First-principles data

Formula	Symmetry	Case	Theory	Remark	Result	lab value
orthorhombic TeTiO4	#65	-	r²SCAN+rVV10	doubtful: it includes the strain energy of another functional's geometry	formation enthalpy -2.09 eV per atom	-
trigonal Cu2InGaO4	#164	-	GGA-PBE	-	C33 378.3 GPa; C44 23.33 GPa; ν (Hill average) 0.356; polycrystalline longitudinal elastic wave velocity v_l 5.551 km/s; S-wave velocity of the polycrystalline material 2.623 km/s; Debye characteristic temperature from elastic data 376.3 K	-
hexagonal SnS	#187	-	MACE-MPA-0 (machine-learned potential)	-	cell volume per atom 25.1 Å³/atom	SnS (Pnma): volume = 24.54 Å³/atom (diffraction)
trigonal ordered Cd0.5Zn0.5Te	#156	under biaxial strain of +2% in the (0001) plane	PET-MAD-S 1.6 (machine-learned potential)	-	strain-induced change in total energy 5.694 meV per atom; direction-averaged in-plane stress σ_ip (positive for tension) 1.426 GPa	-